First-principles data

We ran r2SCAN+U on LiVCl3 [P-31m] and found that its calculated energy gap is 2.92 eV.

When tetragonal Ba2PdSi2O7 [P-42_1m, tetragonal] is calculated with r²SCAN, the total magnetic moment per atom is 0.17 μB/atom.

We ran HSE on orthorhombic Rb2Hg3Se4 [Ibam, orthorhombic] and found that its calculated energy gap is 2.11 eV.

When tetragonal LuCr2Ga4 [I4/mmm, tetragonal] is calculated with r²SCAN, the E_f is -0.31 eV/atom.

When cubic Cs2ZrI6 is calculated with r²SCAN, the theoretical density is 4.49 g/cm^3, the energy above the convex hull of competing phases is -83 meV atom⁻¹ and the cohesion energy is 3.10 eV/atom.

When monoclinic La2AlMoO6 [P2_1/c, monoclinic] is calculated with r²SCAN, the highest magnetic moment on any atom is 1.54 μB and the net magnetization is 0.29 T.

When monoclinic Cu2MgZrO4 [C2/m, monoclinic] is calculated with an optimally tuned hybrid (PBE-based), the tuned short-range Fock exchange fraction α is 26.0 % and the Wannier function spread (tuning orbital) is 1.16 Å².

When hexagonal ThIr2C [P6_222, hexagonal] is calculated with r²SCAN, the total magnetic moment per atom is 0.00 μB/atom.

When tetragonal Ca5As2Te [I4/mcm, tetragonal] is calculated with GGA-PBE, the total magnetic moment per atom is 0.00 μB/atom.

We ran LDA on α-quartz SiO2 [P3_221, trigonal] and found that its theoretical density is 2.72 g/cm^3. Experiment gives SiO2 (P3221) a density of 2.65 g/cm³ (α-quartz (low quartz)).

When YMn4Ga2Ge2 [I4/mmm] is calculated with r2SCAN+rVV10, the atomic volume is 16.0 Å³/atom.

We ran PET-MAD, by classical dynamics at 300 K on monoclinic Zr2O(PO4)2 [C2/m, monoclinic] (temperature: 1200) and found that its linear thermal expansion coefficient at 300 K from molecular dynamics with a universal interatomic potential is 2.1 ppm/°C.

We ran PBEsol+DMFT at 600 K with a fixed double counting, paramagnetic on LuCo4Au [F-43m] (double counting: fixed, kelvin: 600) and found that its DMFT gap in the paramagnetic phase is 0.0 eV, its DFT+DMFT mass enhancement factor is 2.3, its DMFT-calculated electronic heat capacity coefficient per f.u. is 93.7 mJ/(mol K²), its largest screened local moment along one axis from paramagnetic DMFT is 0.8 μB and its largest instantaneous local magnetic moment along one axis from DMFT is 1.59 μB.

We ran GGA-PBE on orthorhombic NaCu2NbS4 [Ama2, orthorhombic] and found that its E_f is -0.77 eV/atom.

When rhombohedral PbMnF6 [R-3m, rhombohedral] is calculated with r2SCAN+U, the highest magnetic moment on any atom is 2.49 μB, the net magnetization is 0.00 T and the min(E_non-FM) − E_FM is -1.2 meV per magnetic atom.

We ran PBEsol+DMFT at 600 K, paramagnetic on tetragonal TlVI4 [I4_1/a, tetragonal] (double counting: following, kelvin: 600) and found that its calculated energy gap of the paramagnetic state from dynamical mean-field theory is 0.9 eV, its largest screened local moment along one axis from paramagnetic DMFT is 2.1 μB and its largest instantaneous local magnetic moment along one axis from DMFT is 2.36 μB.

We ran r2SCAN+rVV10 on rhombohedral BiCuP2Se6 [R-3, rhombohedral] and found that its atomic volume is 25.2 Å³/atom. As measured, BiCuP2Se6 (P-31c) has a volume of 24.57 Å³/atom (293 K, diffraction).

We ran HSE on orthorhombic K7As3 [Amm2, orthorhombic] and found that its total magnetic moment per atom is 0.00 μB/atom.

We ran GGA-PBE on Cu2MnVCl6 [R-3] and found that its atomic volume is 20.6 Å³/atom.

We ran r²SCAN on trigonal MgIr2P2 [P3_121, trigonal] and found that its E_f is -0.58 eV/atom.

We ran r²SCAN on monoclinic Ba3MoO6 [P2_1/c, monoclinic] and found that its E_f is -2.79 eV/atom.

We ran r²SCAN on tetragonal BaMg2AgIn [I4mm, tetragonal] and found that its atomic volume is 28.4 Å³/atom.

We ran r2SCAN+rVV10 on trigonal Cd3Si13P12Cl10 [P3, trigonal] and found that its theoretical density is 2.67 g/cm^3, its energy above the convex hull of competing phases is 17 meV atom⁻¹ and its cohesion energy is 3.85 eV/atom.

When tetragonal K2BaI4 [I-42d, tetragonal] is calculated with r²SCAN, the theoretical density is 4.03 g/cm^3, the energy above the convex hull of competing phases is 9 meV atom⁻¹ and the cohesion energy is 3.12 eV/atom. In the lab, K2BaI4 (I-43d) shows a density of 4.12 g/cm³ (Eu2+-doped).